Within r2SCAN meta-GGA, the (011) surface of Ti3Mn2RuSi3 (space group Amm2) (ending in Ti over Si and Ru and, on the other side, ending in Ti over Si and Mn) is found to have an average surface energy of the two slab faces of 2.59 J m⁻² and a directionally averaged mean tensile surface stress f of 2.0 N/m.
Within HSE06 hybrid DFT, a bromine vacancy in NdBi$_{2}$O$_{4}$Br (space group P4/mmm, no. 123) (remark: 4f levels left out) is found to have a (+/0) charge transition level above the VBM of 2.14 eV and a donor ionization energy (+/0) of 0.00 eV.
Within r2SCAN+rVV10 with HSE06 band edges, a carbon vacancy in C$_{14}$H$_{12}$Ag$_{2}$N$_{8}$S$_{2}$ (space group Aea2, no. 41) (8b (0.03, 0.22, 0.34), μ$_{i}$ set by the competing phases the host would decompose into) is found to have a formation energy ΔE$_{f}$ with the Fermi level at the center of the bandgap of 1.55 eV.
An oxygen interstitial in brownmillerite-type Sr$_{2}$In$_{2}$O$_{5}$ was studied in HSE06 hybrid DFT (remark: further charges may be stable), where its (0/2-) charge transition level above the VBM equals 0.99 eV and its (0/2-) charge transition level below the CBM equals 1.31 eV.
The (101) surface of HfZrAu (space group I4mm) (ending in Au over Zr) was studied in r2SCAN meta-GGA, where its work function Φ equals 4.19 eV.
An iron dopant on a magnesium site in MgHgS$_{2}$ (space group P3m1, no. 156) was studied in r2SCAN with HSE06 band edges, where its (+/0) charge transition level above the VBM equals 0.97 eV and its donor ionization energy (+/0) equals 0.75 eV.
Within HSE06 hybrid DFT, a lanthanum vacancy in La$_{2}$ZnPdO$_{6}$ (space group P2$_{1}$/c, no. 14) is found to have a (2-/3-) charge transition level above the VBM of 0.94 eV and a (2-/3-) charge transition level below the CBM of 2.00 eV.
An oxygen vacancy in CaAlSiO$_{4}$F (space group C2/c, no. 15) (8f position, fractional coordinates 0.2, 0.43, 0.91, synthesis conditions most favouring the defect) was studied in r2SCAN with HSE06 band edges (remark: further charges may be stable), where its defect formation energy ΔH$_{D}$,q (q = +2, E$_{F}$ = E$_{V}$) equals -5.75 eV, its defect formation energy ΔH$_{D}$,q (q = +1, E$_{F}$ = E$_{V}$) equals -1.54 eV and its defect formation energy ΔH$_{D}$,q (q = 0, E$_{F}$ = E$_{V}$) equals 2.02 eV.
Eu on W's site in W2SeS3 (space group Pm) (site 1a at 0 0 0) was studied in r2SCAN+rVV10 with HSE06 band edges, where its N$_{unpaired}$ (q = 0) equals 5, its N$_{unpaired}$ (q = -1) equals 6, its N$_{unpaired}$ (q = -2) equals 7 and its N$_{unpaired}$ (q = -3) equals 8.
Within r2SCAN meta-GGA, O migration by the vacancy mechanism in HfO2 (polar orthorhombic, charge +2) (remark: not checked against measurements) is found to have a migration energy for a single jump over the third-shortest distance (2.65 Å) of 0.72 eV.
C$_{8}$H$_{8}$BiCl$_{3}$N$_{4}$ (space group P-1, no. 2) was studied in r2SCAN+rVV10, where its energy above the ground-state hull equals 244 meV/atom, its cohesive energy equals 4.60 eV atom⁻¹, its mass density equals 2.56 g/cm³ and its formation energy with SOC equals -0.163 eV atom⁻¹.
Interstitial hydrogen in Li$_{8}$N$_{2}$Te (space group I4$_{1}$md, no. 109) was studied in r2SCAN with HSE06 band edges (remark: further charges may be stable), where its (+/-) charge transition level above the VBM equals 2.36 eV and its (+/-) charge transition level below the CBM equals 1.03 eV.
Within r2SCAN meta-GGA, the (11-20) surface of KAuF6 (space group R-3m) (ending in 2 F over KAuF2) is found to have a shift of the outer F atoms toward the vacuum, relative to the slab midplane of 0.05 Å.
The (001) surface of HoPdGa (space group Pnma) (ending in Ga over Pd) was studied in r2SCAN meta-GGA, where its shift of the outer Ga atoms toward the vacuum, relative to the slab midplane equals -0.06 Å.
A lithium dopant on a cadmium site in MgCdO$_{2}$ (space group R-3m, no. 166) was studied in r2SCAN with HSE06 band edges, where its acceptor ionization energy (0/-) equals 0.61 eV and its (0/-) charge transition level below the CBM equals 2.33 eV.
A mercury vacancy in Cu$_{2}$HgSiTe$_{2}$S$_{2}$ (space group C2, no. 5) was studied in r2SCAN with HSE06 band edges (remark: further charges may be stable), where its (-/2-) charge transition level above the VBM equals 0.20 eV and its (-/2-) charge transition level below the CBM equals 0.82 eV.
a CaFe$_{2}$Ti$_{2}$(PO$_{4}$)$_{6}$(01-12) slab (space group R3, no. 146) (2 O (out of CaO$_{3}$) termination above O, from the bulk band edges) was studied in HSE06 hybrid DFT, where its electron affinity χ equals 6.87 eV.
Within HSE06 hybrid DFT, a sulfur dopant on an oxygen site in α-Bi$_{2}$O$_{2}$(SeO$_{3}$) (space group Aem2, no. 39) (Wyckoff 8d, x = 0.42, y = 0.15, z = 0.17) is found to have a (0/2-) charge transition level above the VBM of 2.89 eV and a (0/2-) charge transition level below the CBM of 1.17 eV.
Within r2SCAN meta-GGA, a BaPd$_{2}$Sb$_{2}$(100) slab (space group P4/nmm, no. 129) (BaPd$_{2}$Sb$_{2}$ termination above BaPd$_{2}$Sb$_{2}$) is found to have a work function Φ of 3.83 eV.
a LaRh$_{2}$P$_{2}$(001) slab (space group P4/nmm, no. 129) (half a layer of P termination above La and, on the other side, half a layer of P termination above 2 Rh) was studied in r2SCAN meta-GGA, where its average surface energy of the two slab faces equals 1.35 J m⁻² and its directionally averaged mean tensile surface stress f equals 0.1 N/m.
Within r2SCAN+rVV10, a SiAsSe$_{3}$(01-18) slab (space group R-3, no. 148) (Se termination above Se, As (out of SiAs), Si (out of SiAs), Se, Se and Se, from the bulk band edges) is found to have a VBM depth below vacuum of 5.38 eV.
A tin dopant on an indium site in Ag$_{2}$InGaO$_{4}$ (space group P-3m1, no. 164) (in equilibrium with the host's decomposition products) was studied in r2SCAN with HSE06 band edges, where its formation energy ΔE$_{f}$ with the Fermi level at the center of the bandgap equals -0.09 eV.
a SrTiO$_{3}$(10-11) slab (space group R-3c, no. 167) (half a layer of SrO termination above O, from the bulk band edges) was studied in r2SCAN meta-GGA, where its electron affinity χ equals 3.88 eV. As measured, SrTiO3 (perovskite, Pm-3m) has an electron affinity of 4.1 eV (single crystal).
Within r2SCAN+rVV10, Ba(SH)$_{2}$ (space group P-3m1, no. 164) is found to have a formation energy of -1.06 eV atom⁻¹.
A neutral B vacancy in YBO3 (space group Cmcm) (site 4c at 0 0.42 0.25, B-rich) was studied in r2SCAN meta-GGA, where its formation energy before relaxation equals 11.42 eV and its change in net magnetisation equals 1 Bohr magnetons.
Within HSE06 hybrid DFT, the phosphorus–aluminum complex ($\mathrm{P_{Si}}$–$\mathrm{Al_{Si}}$) in ZrSiO$_{4}$ (space group I4$_{1}$/amd, no. 141) is found to have a pairing energy ($\mathrm{Al_{Si}}^{0}$ + $\mathrm{P_{Si}}^{+}$ → ($\mathrm{Al_{Si}}$–$\mathrm{P_{Si}}$)$^{+}$, isolated defects minus complex) of 0.05 eV, a pairing energy ($\mathrm{Al_{Si}}^{-}$ + $\mathrm{P_{Si}}^{+}$ → ($\mathrm{Al_{Si}}$–$\mathrm{P_{Si}}$)$^{0}$, isolated defects minus complex) of 0.26 eV and a pairing energy ($\mathrm{Al_{Si}}^{-}$ + $\mathrm{P_{Si}}^{-}$ → ($\mathrm{Al_{Si}}$–$\mathrm{P_{Si}}$)$^{2-}$, isolated defects minus complex) of -0.17 eV.
A self-trapped hole (STH) in CdMoTeO$_{6}$ (space group P-42$_{1}$m, no. 113) was studied in r2SCAN+rVV10, where its self-trapping energy E$_{ST}$ equals 0.54 eV, its level position above the VBM equals 1.52 eV, its structural distortion energy ΔE$_{dist}$ equals 0.98 eV and its hopping activation energy E$_{a}$ equals 0.54 eV.
a Li$_{3}$TaO$_{4}$(110) slab (space group Pmn2$_{1}$, no. 31) (Li termination above O and Li, from the bulk band edges) was studied in r2SCAN meta-GGA, where its electron affinity χ equals 0.73 eV.
a LiSr$_{4}$B$_{3}$N$_{6}$(100) slab (space group Im-3m, no. 229) (half a layer of Sr termination above N, from the bulk band edges) was studied in HSE06 hybrid DFT (remark: The ionisation energy lies outside the usual range, so it may be wrong), where its VBM depth below vacuum equals 2.01 eV.
Within r2SCAN with HSE06 band edges, a copper vacancy in stannite-type Cu$_{2}$MgSnS$_{4}$ is found to have an acceptor ionization energy (0/-) of 0.11 eV and a (0/-) charge transition level below the CBM of 1.37 eV.
A randomly mixed alloy of Cd$_{0.5}$Zn$_{0.5}$S (space group P6$_{3}$mc, no. 186) was studied in HSE06 hybrid DFT, where its calculated electronic band gap equals 2.69 eV.
The hydrogen–vacancy complex ($\mathrm{H_{i}}$–$\mathrm{V_{In}}$) in bixbyite In$_{2}$O$_{3}$ was studied in HSE06 hybrid DFT (remark: the host may rearrange around v_In–H_i(+1)), where its total magnetic moment in charge state +1 equals 1 Bohr magnetons.